Simulation summary

PW91 predicts that cubic perovskite strontium zirconate (under 7.5 GPa) (remark: doubtful) has a harmonic mean of the directional hole effective masses of 1.256 m_0.
r²SCAN predicts that WMo2N3 in P63/mmc, #194 (under 7.5 GPa) has a volume per atom of 9.9 Å³ per atom.
r²SCAN gives CaSnO3 (calcium stannate) in Pm-3m, #221 (at the lattice parameters of CaTiO3) a mean distance to the closest neighbouring atom of 2.086 Å and an average distance from the Sn site to its 6 nearest neighbors of 1.926 Å.
LDA gives LiBiO3 in R-3c a ρ of 7.556 g/cm³, a mean distance to the closest neighbouring atom of 1.913 Å, an a-axis lattice constant of 5.335 Å, a unit-cell edge length c of 14.12 Å and an average distance from the Bi site to its 6 nearest neighbors of 2.097 Å.
Measurements on unstrained IrTe2 (P-3m1) find a = 3.94, c = 5.406 Å (single crystal, 300 K, single-crystal X-ray diffraction) and a density of 10.3 g/cm³ (X-ray density). r2SCAN+D3(BJ) predicts that trigonal iridium ditelluride ((11-20)-plane biaxial strain: +1.5%) has an a-axis lattice constant of 3.971 Å, a unit-cell edge length c of 5.490 Å, a ρ of 10.05 g/cm³, a mean distance to the closest neighbouring atom of 2.657 Å, a distance from tellurium to the closest atom in its first coordination shell of 2.657 Å and a first-shell Te bond distance (max.) of 2.658 Å.
GFN1-xTB (tight binding) predicts that SnSi7Ge8 in Cm, #8 ((100)-plane biaxial strain: +2.4%) has a calculated E_g of 0.30 eV.
PBEsol predicts that La2Si2O7 (lanthanum disilicate) in P21/m, #11 has a harmonic mean of the directional hole effective masses of 1.849 m_0.
PBE gives Fe3NiB4 in Cm, #8 (+1% [100] uniaxial strain, lateral dimensions fixed) a DOS within ~0.2 eV of E_F of 0.634 states/eV per atom, a spin polarization ratio near the Fermi energy of -20.54 %, a maximum local spin moment of 1.125 μB, an energy difference ΔE with respect to the unstrained lattice of 0.947 meV per atom and a uniaxial stress (tension positive) of 3.742 GPa.
PET-MAD-S 1.6+D3(BJ) (machine-learned potential) gives InTeCl in P63mc (remark: without LO-TO splitting) a highest phonon wavenumber at q = 0 (without LO–TO splitting) of 218 cm^-1.
Experimentally, In0.75Ga0.25P (P63mc) has a band gap of 1.6 eV (nanostructure, 10 K, photoluminescence assigned to band-to-band emission). HSE06 predicts that In3GaP4 in Cm, #8 has a calculated lowest direct band-gap energy E_dir of 1.590 eV.
PBEsol predicts that Sc3AlN4 in P4/mmm, #123 has a volume per atom of 10.5 Å³ per atom.
LDA predicts that In3Al3N4P2 in P3m1 (at 6 GPa) has a DOS within ~0.4 eV of E_F of 0.094 states/eV per atom.
LDA gives Bi2Rh2O7 pyrochlore a volume per atom of 11.9 Å³ per atom.
PBE predicts that Li2AuP in Cmcm, #63 (remark: without LO-TO splitting) has a highest phonon wavenumber at q = 0 (without LO–TO splitting) of 421 cm^-1.
PBE+U predicts that LiFeMnO4 in Imma, #74 has a volume per atom of 10.5 Å³ per atom.
As measured, ZrTiO4 (Pbcn) has a refractive index of 2.2 (film, at 500 nm). r²SCAN predicts that ZrTiO4 (zirconium titanate) in I-4m2, #119 has a frequency of the lowest Γ-point optical mode (negative values denote imaginary frequencies) of -153.2 cm^-1, a ⟨ε_∞⟩ of 5.081, a zero-frequency electronic refractive index (directional average) of 2.254 and a n_e − n_o of -0.129.
PET-OMat-S (machine-learned potential) gives NaCsNbSe2 in P3m1, #156 (remark: without LO-TO splitting) a highest phonon wavenumber at q = 0 (without LO–TO splitting) of 238 cm^-1.
r²SCAN gives SnPb2SeTe2 in P-3m1, #164 (+2.4% [11-20] uniaxial strain, lateral dimensions fixed) a calculated E_g of 0.56 eV.
As measured, unstrained BeO (P63mc) has a static permittivity of 6.6 (microwave). PBE gives BeO (beryllium oxide) in P42/mnm, #136 ((001)-plane biaxial strain: -2%) a low-frequency dielectric constant of 6.9.
PET-OMat-S (machine-learned potential) gives Ru2RhNi in P3m1, #156 an E_form of 0.05 eV per atom.
PBEsol predicts that Ti2GaAl in P4/mmm, #123 ((001)-plane biaxial strain: +1.5%) has a calculated E_g of 0.00 eV.
In experiments on TaVO5 (Pnma), the volume is 16.19 Å³/atom (diffraction). PBEsol gives TaVO5 in P2/m, #10 a volume per atom of 12.1 Å³ per atom.
PET-OMAD-S (machine-learned potential) gives CdHgTe2 in P3m1, #156 (remark: without LO-TO splitting) a highest phonon wavenumber at q = 0 (without LO–TO splitting) of 143 cm^-1.
PBEsol predicts that MnB2 (manganese diboride) in P6/mmm, #191 (remark: not the ground state) has a frequency of the lowest Γ-point optical mode (negative values denote imaginary frequencies) of 390.8 cm^-1.
PBEsol predicts that an atomically thin sheet of Ni2SeTe (uniaxial Δa/a_0 = +1.2%, with a the shortest lattice vector) has a DOS within ~0.2 eV of E_F of 0.892 states/eV per atom, an energy difference ΔE with respect to the unstrained lattice of 0.407 meV per atom and a uniaxial stress (tension positive) of 0.513 N/m.
PBEsol gives L12 Ni3Mn in Pm-3m (remark: doubtful) an average Fermi velocity of 2.223 10⁵ m/s.
PBE predicts that Cd5ZnSSe5 in Pm (+1.2% uniaxial strain along [010]) has an energy difference ΔE with respect to the unstrained lattice of 0.474 meV per atom and a uniaxial stress (tension positive) of 0.533 GPa.
When Si3N4 (amorphous) is measured, the band gap is 5.0 eV (298 K). PBE+D3(BJ) predicts that β-silicon nitride (initialized in the P63 phase) has a calculated E_g of 4.31 eV.
vdW-DF predicts that MnFePd3Ni3 in Pmm2, #25 has a net spin moment of 1.20 Bohr magnetons per atom.
PBE gives Ti2SiGe in Pmmm, #47 an a-axis lattice constant of 3.666 Å, a lattice parameter b of 3.791 Å, a unit-cell edge length c of 4.447 Å, a ρ of 5.279 g/cm³, a mean distance to the closest neighbouring atom of 2.637 Å and a distance from silicon to the closest atom in its first coordination shell of 2.637 Å.
PBE+U gives Mn2S3O9 in P63/m, #176 a calculated k-mesh bandgap (can be wider than the actual bandgap, values under 0.1 eV given as 0) of 0.60 eV.
PET-OMAD-S (machine-learned potential) predicts that delta-WN in P-6m2 has an elastic constant C44 of 78.27 GPa.